Calculated properties

rhombohedral Hg₃Zn₂Se₂Te₃ (space group R3m, rhombohedral), uniaxial [112̄0] strain of -1.2% by PBE -> c lattice constant 54.92 Å, mass density 6.771 g cm⁻³, mean NN distance 2.667 Å, minimum first-shell coordination distance d_min of Se 2.483 Å, distance from Se to its farthest first-shell neighbor 2.728 Å, mean lateral strain ε_lat 0.398 %
AgO (space group P42/mmc) by LDA -> cell volume per atom 13.8 Å³/atom [lab value: AgO (C2/c): volume 13.33 Å³/atom (diffraction)]
tetragonal Cu₃Br₂I (space group I4/mmm, tetragonal) by PBEsol (remark: doubtful) -> density of states within about 0.2 eV of the Fermi energy 0.183 states/eV per atom
rhombohedral VWN₂ (space group R3̄m, rhombohedral) by PBE (remark: doubtful) -> ΔH_f -0.39 eV atom⁻¹